DFT results

Formula  Symmetry  Case  Theory  Remark  Result  lab value
CuSbS₂  Pnma, No. 62  (100) face, 12.0 Å slab  PBEsol  -  mean distance to the closest neighbouring atom 2.331 Å; film thickness (nucleus to nucleus) 10.77 Å; shortest nearest-neighbor distance 2.176 Å  -
MgGeO₃  C2/m, No. 12  -  PBE0  -  calculated lowest direct band-gap energy E_dir 5.229 eV  MgGeO3 (Pbca): optical gap = 5.68 eV (polycrystal, 295 K, diffuse reflectance)
In2BAs3  P3m1  Zn substituting for B, under +3% of biaxial strain in the (0001) plane (on the ordered crystal's own axes), 1 in 4  revPBE  doubtful: the cells may differ in a second way, such as a distortion that only some of them made, so their differences needn't come from the stated change  D(E) averaged from about 0.4 eV below to about 0.4 eV above EF 0.185 states/eV per atom  -
Hf₂CN  P4/mmm, No. 123  -  LDA  -  D(E) averaged from about 0.4 eV below to about 0.4 eV above EF 0.220 states/eV per atom; Hill shear modulus 211.2 GPa; E_VRH 509.6 GPa; formation energy referenced to the Fm3̄m phases of HfC and HfN -59.19 meV/atom; Voigt-Reuss-Hill Poisson ratio ν_VRH 0.206; isotropic aggregate VP 6.441 km/s  -
Ag₂CuSn  Pmn2₁, No. 31  (100) face, 9.2 Å slab  r2SCAN  -  work function 4.48 eV  -
In₆TeS₅  -  freestanding sheet  PBE  doubtful  IP 5.96 eV  -
monoclinic Cu₂SnS₃  -  (010) face, 5.7 Å slab  PBEsol  -  mean distance to the closest neighbouring atom 2.269 Å; film thickness (nucleus to nucleus) 4.162 Å; shortest nearest-neighbor distance 2.215 Å  -
Sb₂SSeTe  R3m, No. 160  freestanding sheet, thickness 1 layer  r2SCAN+D3(BJ)  -  energy of cleavage 0.36 J m-2  -
Al5InN6  P31m  (10-10) surface, 9.6 Å film  HSE06@PBE  -  E_vac − E_CBM 3.34 eV  -
AgSn₂  I4/mmm, No. 139  (110) face, 9.1 Å slab  PBE  doubtful  D(E) averaged from about 0.2 eV below to about 0.2 eV above EF 0.546 states/eV per atom  -
Pd₆ZnPb  P4/mmm, No. 123  Cd_Pb, 1 out of 4  LDA  -  D(E) averaged from about 0.4 eV below to about 0.4 eV above EF 0.842 states/eV per atom  -
In₃P₂As  P3m1, No. 156  V_As⁰, supercell of 24 atoms  PBEsol  -  mean radial displacement of the defect's first coordination shell (positive outward) -0.193 Å; largest host-atom relaxation distance 0.343 Å  -
NiAs-type PtBi  P6₃/mmc, No. 194  (112̄0) face, 8.7 Å slab  LDA  -  calculated E_gap 0.00 eV  bulk PtBi (B8_1, P63/mmc): band gap = 0 eV (a metal, no gap)
zinc-blende BAs  -  (110) face, 6.8 Å slab  PET-OMat-S+D3(BJ) (machine-learned potential)  -  E_surf 1.89 J m-2  -
K₃TaO₈  I4̄2m, No. 121  -  PBEsol  -  V/N 15.0 Å³/atom  -
Fe2PtNi  Pmmm  -  PBEsol  -  calculated E_gap 0.00 eV  -
Ba₂CuO₂Te  P4/mmm, No. 123  V_O⁰, 24-atom cell, μi = μi(pure element)  PBE  -  formation enthalpy 2.53 eV  -
In₄Ga₂As₃Sb₃  C2, No. 5  -  PBEsol  -  E_form -0.14 eV/atom  -
HfNi₂Si₂  I4/mmm, No. 139  -  PBE  -  lattice parameter along the a axis 3.753 Å; cell parameter along the c axis 9.688 Å; ρ 8.569 g/cm^3; mean distance to the closest neighbouring atom 2.391 Å; shortest nearest-neighbor distance 2.266 Å  -
monteponite (CdO)  -  (001) face, 11.9 Å slab  PBEsol  doubtful  D(E) averaged from about 0.2 eV below to about 0.2 eV above EF 0.066 states/eV per atom  -
L12 Fe₃Pd  -  -  PBEsol  -  D(E) averaged from about 0.2 eV below to about 0.2 eV above EF 1.071 states/eV per atom; average vF 2.920 10⁵ m/s; spin polarisation of the electronic states near the Fermi level -70.92 %; largest atomic spin magnetic moment 2.664 μ_B  -
α-cristobalite SiO₂  -  (100) face, 7.6 Å slab  PBEsol  -  E_surf 0.49 J m-2  SiO2 (phase not stated): mean surface energy = 0.287 J/m² (surface free energy in vacuo)
L11 PtCu  R-3m  (10-10) surface, 3.9 Å film  PBE  -  work function 5.28 eV  -
CsCl-type MgPd  Pm-3m  (110) surface, 11.3 Å film  PBE  -  work function 4.10 eV  -